ZrAuIn (P63/mmc)
functional: MS0
E<sub>f</sub>: -0.60 eV atom⁻¹

orthorhombic Ca<sub>2</sub>Pd<sub>2</sub>Mg (Immm)
functional: DFT (r2SCAN)
mean density of states in a window of roughly ±0.2 eV centred on E<sub>F</sub>: 0.399 states/eV per atom
orientationally averaged unscreened plasma frequency: 5.107 eV
ρ<sub>0λ</sub> averaged over transport directions: 14.56 10⁻¹⁶ Ω m²

tetragonal HfZrRu<sub>2</sub>Sb<sub>2</sub> (P-4m2), +2.4% uniaxial strain along [110], other dimensions held
functional: DFT (PBEsol)
remark: without LO-TO splitting
highest Γ-point phonon frequency: 199 cm⁻¹

K2PtS2 (Immm)
functional: DFT (r2SCAN)
unit-cell parameter a: 3.617 Å
unit-cell edge length b: 7.106 Å
lattice parameter c: 9.402 Å
ρ<sub>calc</sub>: 4.637 g/cm^3
mean distance to the closest neighbouring atom: 2.728 Å
mean S–neighbor distance (2 nearest neighbors): 2.373 Å
measured: a = 3.59, b = 7.08, c = 9.37 Å (diffraction, on the paper's own axes)

rhombohedral NiCN<sub>2</sub> (R-3m), -4.5% biaxial strain in the (0001) plane
functional: PBEsol0
mean atomic volume: 9.0 Å3/atom
measured: unstrained NiCN2 (P63/mmc): volume = 9.98 Å³/atom (293 K, diffraction)

tetragonal Pb<sub>5</sub>SSe<sub>3</sub>Te (I4mm), -1.5% uniaxial strain along [001]
functional: hybrid DFT (HSE06)
calculated min. direct gap: 0.721 eV
energy relative to the unstrained structure: 1.124 meV per atom
uniaxial stress (tension positive): -0.853 GPa

cubic ordered Sn<sub>0.125</sub>Si<sub>0.375</sub>Ge<sub>0.5</sub> (P-43m)
functional: DFT (PBEsol)
frequency of the highest optical mode at Γ in the computed cell: 383.1 cm⁻¹
E<sub>mix</sub> (ref. SiGe and SnGe, both F-43m): 36.59 meV per atom

hexagonal Ti<sub>3</sub>RuAl<sub>3</sub>Sn<sub>2</sub> (P-62m)
functional: r2SCAN+rVV10
mean density of states in a window of roughly ±0.2 eV centred on E<sub>F</sub>: 0.657 states/eV per atom

orthorhombic Pt<sub>2</sub>Ni<sub>2</sub>CuRu<sub>3</sub> (Fmmm), +1% biaxial strain in the (001) plane
functional: DFT (PBEsol)
d<sub>max</sub> from Ru to its first coordination shell: 2.656 Å
relative change in the (001) interplanar spacing: -1.176 %

alpha-WSnO<sub>4</sub>, +2.25% biaxial strain in the (100) plane
functional: DD-RSH-CAM
remark: doubtful: the cell may not be fully relaxed
calculated electronic band gap: 2.90 eV
measured: unstrained WSnO4 (α, Pnna): band gap = 1.7 eV (approximate)

Ti3C2N (I4/mmm), on the lattice of Zr3C2N
functional: DFT (PBEsol)
mean density of states in a window of roughly ±0.2 eV centred on E<sub>F</sub>: 0.362 states/eV per atom

tetragonal CsRbS (P4<sub>2</sub>/mmc)
functional: MN15-L
effective mass of electrons: 0.38 m_0

trigonal MnPt<sub>3</sub>Ga<sub>2</sub> (P-3m1)
functional: r2SCAN+rVV10
remark: not the ground state
mean density of states in a window of roughly ±0.2 eV centred on E<sub>F</sub>: 0.351 states/eV per atom
spin polarization P close to the Fermi level: 3.08 %
highest spin moment of any atom: 4.182 μB

monoclinic HfZrS<sub>2</sub>Se<sub>2</sub> (Cm)
functional: HSE06+D3
unit-cell parameter a: 13.90 Å
unit-cell edge length b: 3.698 Å
lattice parameter c: 6.399 Å
ρ<sub>calc</sub>: 5.586 g/cm^3
mean distance to the closest neighbouring atom: 2.578 Å
β (conventional cell): 117.3 degrees

NiSn (P6/mmm)
functional: MACE-MPA-0 (machine-learned potential)
mean atomic volume: 17.4 Å3/atom
measured: NiSn (P63/mmc): volume = 18.18 Å³/atom (diffraction)

cubic VRuFe<sub>4</sub> (F-43m)
functional: DFT (PBEsol)
remark: doubtful
bulk modulus K: 237 GPa

tetragonal PdAuAgIn (I-4m2), -3.6% biaxial strain in the (100) plane
functional: TM
mean density of states in a window of roughly ±0.2 eV centred on E<sub>F</sub>: 0.356 states/eV per atom
Fermi velocity averaged over the Fermi surface: 9.797 10⁵ m/s
energy relative to the unstrained structure: 19.97 meV per atom
avg. in-plane stress (+ = tension): -6.221 GPa

orthorhombic Pb<sub>2</sub>SnSeTe<sub>2</sub> (Imm2)
functional: DFT (r2SCAN)
effective mass of electrons: 0.15 m_0

tetragonal NbCo (P4/mmm)
functional: DFT (r2SCAN)
unit-cell parameter a: 2.770 Å
lattice parameter c: 3.606 Å
ρ<sub>calc</sub>: 9.109 g/cm^3
mean distance to the closest neighbouring atom: 2.663 Å
mean Co–neighbor distance (12 nearest neighbors): 2.698 Å

tetragonal ZnAgCu (I4mm)
functional: DFT-LDA
remark: doubtful
Fermi velocity averaged over the Fermi surface: 12.27 10⁵ m/s

rhombohedral MgCdZnMoO<sub>6</sub> (R3)
functional: DFT (r2SCAN)
E<sub>f</sub>: -2.00 eV atom⁻¹

trigonal Hf<sub>2</sub>S<sub>2</sub>SeTe (P3m1)
functional: vdW-DF3-opt1
E<sub>f</sub>: -1.41 eV atom⁻¹

monoclinic Ga<sub>3</sub>AlSb<sub>2</sub>As<sub>2</sub> (Pm)
functional: PET-OMat-S (machine-learned potential)
E<sub>f</sub>: -0.23 eV atom⁻¹

rhombohedral Lu<sub>6</sub>TaO<sub>12</sub> (R-3)
functional: HSE03
calculated electronic band gap: 0.00 eV